Within DFT-HSE06, IrPtAl$_2$ (Cmmm) (remark: without LO-TO splitting) is found to have a highest zone-center phonon frequency of 345 cm-1.
Within DFT-PBEsol, Mg$_4$Al (I4/m) is found to have a resistivity times mean free path, ρλ (along c) of 8.818 10⁻¹⁶ Ω m².
Within DFT-PBEsol, KNaCu$_2$Se$_2$ (P-3m1) (-3% (0001) biaxial strain, out-of-plane dimension fixed) (remark: without LO-TO splitting) is found to have a highest zone-center phonon frequency of 258 cm-1.
TcNiPdSe6 (P312) was studied in r2SCAN+rVV10, where its density of states within about 0.2 eV of the Fermi level equals 0.457 states/eV per atom, its spin polarisation near the Fermi level equals -32.36 % and its largest spin moment on one atom equals 1.995 μB.
Measurements on unstrained Ta2O5 (phase not stated) find an electronic permittivity of 4.84 (from refractive index squared) and a refractive index of 2.24 (single crystal, at 514.5 nm). Within DFT-PBEsol, B-ditantalum pentoxide (C2/c) (biaxial ε$_∥$ = -0.5%, (001) plane) is found to have a lowest optical phonon at the zone centre (negative if imaginary) of 81.55 cm⁻¹, a mean electronic relative permittivity of 5.655 and a long-wavelength refractive index (mean over directions) of 2.378.
Experimentally, unstrained CuInSe2 (I-42d) has a thermal conductivity of 4.6 W/(m K) (300 K). Experimentally, unstrained CuInSe2 (chalcopyrite, I-42d) has a thermal conductivity of 3.7 W/(m K) (300 K) and a thermal conductivity of 0.09 W/(cm K). Within DFT-r2SCAN, copper indium selenide (CuInSe$_2$) (P-4m2) (biaxial ε$_∥$ = +1.5%, (001) plane) is found to have a mean lattice thermal conductivity at 300 K of 7.503 W/(m K), a lattice thermal conductivity across the c axis at 300 K of 7.837 W/(m K), a lattice thermal conductivity along the c axis at 300 K of 6.836 W/(m K) and a mean lattice thermal conductivity at 300 K with a single isotope of each element of 7.555 W/(m K).
Within MACE-MPA-0 (machine-learned potential), AgMn$_2$GaTe$_4$ (I-42m) (remark: not the ground state) is found to have a volume of 32.2 Å³/atom.
Within PBEsol+D3(BJ), MgZnSi$_2$Sb$_3$P (P1) (uniaxial strain ∥ [001]: +1.6%) is found to have a computed smallest direct gap of 0.649 eV.